1. Li2(NH3)CN2 [P1]: r2SCAN+D4 net moment 0.00 μB/atom
2. VSb2 [I4/mcm]: r2SCAN+D4 volume 21.0 Å³/atom; vs lab value: volume 20.18 Å³/atom (293 K, diffraction)
3. LaYb [Pm-3m]: DFT (r2SCAN) density 7.09 g/cm³, cohesive energy 2.99 eV/atom, states at Fermi level 1.403 per eV per atom
4. YBi2O4I [P4/mmm]: r2SCAN+D4 density-of-states mass of the electrons 0.25 mₑ, electrons' least distance to the next band, among the states near their edge 1.76 eV, electron mass in the lightest direction 0.19 mₑ, electron mass in the heaviest direction 0.48 mₑ, electrons' distance to the next band at their edge 2.00 eV, density-of-states mass of the holes 3.45 mₑ
5. AlS [P6_3/mmc]: hybrid DFT (HSE06) calculated least direct gap 3.17 eV
6. KVO3 [P4mm]: r2SCAN+rVV10 net moment 0.00 μB/atom
7. SrPd2Cd2 [I4/mmm], wavelength: 633, thickness: 10: DFT (r2SCAN) least plasma energy over polarisations 4.34 eV, reflectance at 633 nm 65 %, plasmonic quality −ε1/ε2 at 633 nm 0.80, lightness L* 82, redness a* 1, yellowness b* 8
8. Sr3BiO [Pm-3m]: DFT-PBE net moment 0.00 μB/atom